First-principles data

tetragonal PbO, sheet, 3-layer by PBE0@PBE -> theoretical lowest direct bandgap 3.718 eV; vs experiment: bulk PbO (P4/nmm): smallest direct gap = 2.84 eV (300 K, optical absorption)
Al1 In1 N7 Sc4 Y1 (No. 8) by SevenNet-0 (machine-learned potential) -> VRH shear modulus G 100.0 GPa, aggregate Young's modulus Y (VRH) 255.7 GPa, highest Gamma-point phonon wavenumber of the calculated cell 654.7 cm⁻¹, ΔH_mix relative to YSc4In2N7 (Cm) and YSc4Al2N7 (Cm) 2.390 meV/atom, νH 0.279, polycrystalline longitudinal elastic wave velocity vl 7.967 km/s
(010)-oriented Hf1 Si1 Ta1 surface (No. 46), 6.3 Å slab by PBE (remark: doubtful: it includes the strain energy of another functional's geometry) -> surface energy γ 3.0 J/m²
Ba2NaAgCu2O4 (P-1), Pb substituting for Cu (6-fold site), 1 in 6 by r2SCAN (remark: doubtful: it includes the strain energy of another functional's geometry) -> substitution energy E_sub 1.2 eV